[HSE06] ZrVO4 in C2/c, monoclinic: theoretical energy gap = 2.5 eV
[r²SCAN] Co2Si3 in Pcca, orthorhombic: formation energy per atom = -0.2 eV atom⁻¹
[G₀W₀@r2SCAN] indium(II) iodide (InI2) in Pnna, orthorhombic: onset of fast impact ionization (II) by conduction electrons in one-shot GW = 7.5 eV, theoretical E_g (G0W0, as used in the ionization rates) = 3.78 eV, fast impact ionisation onset E_onset for holes (G₀W₀) = 11.5 eV, one-shot GW lifetime of electrons 15 eV above the bottom of the conduction band = 0.79 fs
[an optimally tuned hybrid (PBE-based)] Cu2CdSiSe4 in Pmn21: tuned short-range exact-exchange mixing parameter = 26.6 %, Wannier spread Ω of the orbital used for tuning = 4.34 Å²
[HSE06] barium hexafluorostannate (BaSnF6) in R-3, rhombohedral: theoretical minimum direct energy gap = 7.57 eV
[Boltzmann equation in r2SCAN+U] ScCrO4 in Cmm2, orthorhombic (remark: without scattering by spins): lattice thermal conductivity anisotropy κ_max/κ_min at 300 K (r2SCAN+U, BTE) = 1.41, r2SCAN+U BTE phonon thermal conductivity κ_ph in the direction of poorest heat conduction at 300 K = 5.14 W/m-K, κ_l,avg (300 K, phonon BTE, r2SCAN+U) = 5.87 W/m-K, mean phonon thermal conductivity κ_ph at 300 K and 20 nm grain size calculated using r2SCAN with a Hubbard U correction = 3.74 W/m-K
[OFR2] antiperovskite Co3SnC in Pm-3m: V/N = 11 Å^3/atom
[HSE06] YScO2(O2) in Cm, monoclinic: a-axis lattice thermal conductivity at 300 K (BTE, HSE06) = 12.76 W/m-K, κ_L along b at 300 K (BTE, HSE06) = 11.47 W/m-K, HSE06 lattice thermal conductivity κ_lat in the c direction at 300 K from the phonon Boltzmann equation = 10.26 W/m-K, phonon MFP at 50% of cumulative κ_L at 300 K from the HSE06 Boltzmann transport equation = 33.0 nm, HSE06-BTE average κ_lat at 300 K with no isotope scattering = 11.48 W/m-K, 4ph share of the total scattering rate of heat-carrying phonons at 300 K (HSE06 phonon BTE) = 3.8 %
[r²SCAN] Ba2Ca(BO3)2 in C2/m, monoclinic: formation energy per atom = -3.1 eV atom⁻¹
[r2SCAN+rVV10] Pt2AsSe in P-6m2, hexagonal: current spin polarization P (majority minus minority) = 0.00 %, root-mean-square band velocity at E_F = 7.31 10⁵ m/s, ħω_p (minimum over directions) = 5.87 eV, ρλ product = 8.9 10⁻¹⁶ Ω m², resistivity times electron mean free path along the axis where the product is smallest = 6.7 10⁻¹⁶ Ω m², resistivity × electron MFP, worst axis = 10.7 10⁻¹⁶ Ω m²
[r²SCAN] Y2Zn15Ga2 (0001) surface in R-3m, rhombohedral: E_surf = 1.1 J m⁻²
[r2SCAN+U] NiIrSbO6 (111) surface in P42nm, tetragonal (remark: may be polar): E_surf = 1.5 J m⁻²
[r²SCAN] Li2Si2O5 in Ccc2: maximum zone-center phonon frequency without the nonanalytic correction = 1175 cm⁻¹, phonon frequency ω of the strongest Raman-active mode with 700 < ω < 1400 cm⁻¹ = 1108 cm⁻¹, Raman efficiency of the most intense line between 700 and 1400 cm⁻¹ = 9.1 10⁻⁹ per cm and steradian, integrated intensity of the strongest Raman peak between 700 and 1400 cm⁻¹ relative to the whole spectrum = 19 %, total Raman scattering efficiency in the 700–1400 cm⁻¹ range (excluding LO modes) = 12.7 10⁻⁹ per cm and steradian
[r²SCAN] Gd5Ru2O12 in C2/m, monoclinic: shear modulus μ = 69 GPa, Young modulus = 182 GPa
[r2SCAN with independent particles and HSE06's gap] Sr2Al2O5 in Pbca, orthorhombic, gap: HSE06, wavelength: 589, thickness: 500: polarization anisotropy of the absorption onset = 0.16 eV, absorption coefficient at 589 nm = 0.00 per μm, photovoltaic efficiency limit for an absorber thickness of 500 nm = 0.0 %, ε_∞ (IPA) = 2.91, Abbe number (ν_d) = 56.1
[PBEsol] MgNi3Si2 in Imm2, orthorhombic: shear modulus μ = 67 GPa, Young modulus = 176 GPa
[r2SCAN+DMFT at 600 K with J = 0.58 eV and a fixed double counting, paramagnetic, with an assumed rate for phonons] Mn6RuRh in P4/mmm, tetragonal, j: 0.58, double counting: fixed, bands: r2scan, kelvin: 600: DMFT-calculated dc resistivity in the PM phase at 600 K = 42 micro-ohm cm
[r²SCAN] Lu5Ge4 in Cmce, orthorhombic: resistivity ρ at 300 K = 65 micro-ohm cm
[HSE06, on the structure from r2SCANh] zinc molybdate (ZnMoO4) in P2/c, monoclinic: electronic contribution to the relative permittivity at the HSE06 level = 4.90
[r²SCAN] Zr4Ga2S in C2/m, monoclinic: net magnetic moment μ = 0.0 Bohr magnetons per atom
[HSEsol] TmGaO3 in Pnma: V/N = 10 Å^3/atom
[evGW0 from r2SCAN] In6Se7 in P21/m, monoclinic: minimum direct band gap (evGW0) = 0.67 eV; vs observed: smallest direct gap = 0.81 eV (20 K, microthermoreflectance)
[r²SCAN] barium pyroarsenate (Ba2As2O7) in P-1, triclinic: mass per unit volume = 4.87 g/cm3, formation energy with respect to competing phases = -5 meV atom⁻¹, cohesive energy of the solid = 4.98 eV atom⁻¹
[r²SCAN] α-zirconium(IV) sulfate: max. principal κ_L (300 K, BTE, r2SCAN) = 1.49 W/m-K
[r2SCAN+rVV10] 2H-tungsten disulphide in P63/mmc, hexagonal: a-axis lattice thermal conductivity at 300 K (r2SCAN, phonon BTE) = 200.30 W/m-K, lattice thermal cond. κ_latt ∥ b (T = 300 K, r2SCAN, Boltzmann eq.) = 200.30 W/m-K, c-axis lattice thermal conductivity at 300 K from the Boltzmann transport equation with r2SCAN = 3.87 W/m-K, mean free path above which phonons carry half of the heat at 300 K (Boltzmann transport, r²SCAN) = 370.2 nm, direction-averaged phonon thermal conductivity of the isotopically pure crystal at 300 K from the Boltzmann transport equation with r2SCAN = 183.87 W/m-K, four-phonon scattering fraction for heat-carrying modes at 300 K from the Boltzmann transport equation with r2SCAN = 4.8 %; vs observed: thermal conductivity = 124 W/(m K) (in the basal plane, 295 K), thermal conductivity = 1.7 W/(m K) (along c, 295 K)
[r²SCAN] α-ThSi2-type LaGe2 in I41/amd, (107) surface: E_surf = 0.7 J m⁻²
[r²SCAN] Ti3Bi2 in P4/nmm, tetragonal: root-mean-square band velocity at E_F = 3.35 10⁵ m/s, ω_p,a = 2.63 eV, plasma frequency along the b axis = 2.63 eV, c-axis plasma energy ħω_p = 0.52 eV
[rev-vdW-DF2] HfSeI in P42/mmc, tetragonal: formation energy per atom = -1.1 eV atom⁻¹
[HSEsol] zinc(II) oxide (ZnO): ε(0) = 8; vs observed: static permittivity = 8.33
[r²SCAN] Cs3Rb(O2)4 in I-42m, tetragonal (remark: the magnetic order is undecided): net magnetic moment μ = 0.0 Bohr magnetons per atom
[r2SCAN+U] MgV3O7 in Pnma, orthorhombic (remark: without scattering by spins): r2SCAN+U BTE mean phonon thermal conductivity at 300 K neglecting phonon-isotope scattering = 2.34 W/m-K
[spin-polarised G₀W₀@r2SCAN] FeCrTeO6 in P42nm, start: r²SCAN: energy of the lowest unoccupied d state above the CBM (G0W0 from r2SCAN) = 0.00 eV